Simulation summary

Q: What does r2SCAN+rVV10 give for TaGe2 in P6222?
A: The ratio of the second-greatest to the greatest of the three principal plasma energies is 0.96, the share of sunlight that a flat surface absorbs is 45 %, the transmittance of daylight through a film 10 nm thick is 12 %, the plasmonic quality −ε1/ε2 at 1550 nm is 0.00, the reflectance at 1550 nm is 62 % and the contrast of the reflectance between polarisations at 1550 nm is 4 points.

Task: estimate the r2SCAN with the coupling to phonons result for Y3InN2 in P63/mmc.
Answer: Sommerfeld coefficient γ in r2SCAN, with any correction for spin-orbit coupling 7.50 mJ/(mol K²)

Q: What does DFT (r2SCAN) give for LaPt2B2C in I4/mmm?
A: The density is 11.53 g/cm³, the energy above competing phases is 20 meV/atom, the cohesive energy is 6.60 eV/atom and the states at Fermi level is 0.34 per eV per atom.

Q: What does r2SCAN+rVV10 give for Co3S4 in Fd-3m?
A: The volume is 14.9 Å³ per atom.
Experiment gives Co3S4 (Fd-3m) a volume of 14.84 Å³/atom (diffraction).